DFT results

Calculations on W₃TaSe₇Te [P3m1] with HSE06+D3(BJ) (remark: doubtful: it includes the strain energy of another functional's geometry) yield an energy of formation of -0.59 eV per atom.
With DFT-PBEsol, we obtain for a (110)-oriented surface of MoW₂Nb [F4̄3m] (4.5 Å film) a surface energy of 3.14 J/m².
Calculations on a neutral Zn vacancy defect (8-fold site) in Al₂Zn₉Y₃ [C2/m] (28-atom cell) with DFT-r2SCAN yield a density of states within about 0.4 eV of the Fermi level of 0.479 states/eV per atom.
With r2SCAN+D3(BJ)-ATM+SOC, we obtain for a neutral S-on-Ge antisite in Sn2GeS3Se3 [P3m1] (36-atom cell, from the pure elements) (remark: doubtful: it includes the strain energy of another functional's geometry) a defect formation energy of 1.74 eV.
With DFT-r2SCAN, we obtain for PtRh₇ [Fm3̄m] a density of states within about 0.4 eV of the Fermi level of 1.362 states/eV per atom.
With DFT-r2SCAN, we obtain for Ir₃Sc₃Ge₂Si [P31m] a lattice constant a of 6.638 Å and a lattice constant c of 3.791 Å.
Calculations on Lu on the Gd site in TaGdO₄ [P2/c] (1 in 4) with DD-r2SCANH yield a calculated widest gap near the Fermi level of 6.435 eV, a calculated gap between filled and empty levels of 6.435 eV, a net spin moment of the cell of 21 μB and a largest spin moment on one atom of 6.951 μB.
Calculations on Mo on the Pd site in NiPdGe [P4/nmm] (12.5% Mo) with MGGAC yield a density of states within about 0.4 eV of the Fermi level of 0.374 states/eV per atom.
Calculations on a (110)-oriented surface of Ni₂PtFe₃ [P4/mmm] (3.6 Å film) with HSEsol yield a net moment of 2.01 μB per atom.
Calculations on Sb₂OS₂ [Cmc2₁] with WC (remark: doubtful: it relaxed to a cell whose proportions differ from the given one's by over 8%) yield a volume of 20.9 Å³ per atom. When Sb2OS2 (P-1) is measured, the volume is 22.01 Å³/atom (diffraction).
With DFT-HSE06, we obtain for tetragonal PbTiO3 [P4mm] an onset of strong absorption (10 per μm) of 4.718 eV, a reflectance at 589 nm of 15.45 %, a refractive index at 589 nm of 2.295, an extinction coefficient at 589 nm of 0.000, a refractive index at 193 nm of 2.740 and an extinction coefficient at 193 nm of 1.073. In the lab, it shows a refractive index of 2.75 (tetragonal, at 589 nm).
With SCAN+rVV10, we obtain for Hg substituting for Au in Zr2PdAu [P4/mmm] (1 in 8) (remark: doubtful: it includes the strain energy of another functional's geometry) a substitution energy of 0.82 eV.
With B1WC, we obtain for Ga on the Pb site (site 1 of 2) in SnHfPb₂O₆ [R3] (1 in 6) a calculated widest gap near the Fermi level of 1.456 eV, a calculated gap between filled and empty levels of 1.456 eV, a net spin moment of the cell of 1 μB and a largest spin moment on one atom of 0.412 μB.
Calculations on Cl on the Br site (site 1 of 6) in GaRbBr₆ [P1] (2.78% Cl) with HISS yield a calculated widest gap near the Fermi level of 3.980 eV and a calculated gap between filled and empty levels of 3.980 eV.
Calculations on a (100)-oriented surface of MoSnIn₂O₈ [Cmmm] (10.0 Å film) with PET-MAD-S 1.6 (machine-learned potential) yield a surface energy of 2.04 J/m².
With DFT-HSE06, we obtain for the (11-20) surface of Sr2AsCl [R-3m] (6.7 Å film) a mean distance to the nearest neighbour of 3.005 Å, a distance between the film's outermost nuclei of 4.667 Å and a shortest distance between two atoms of 2.969 Å.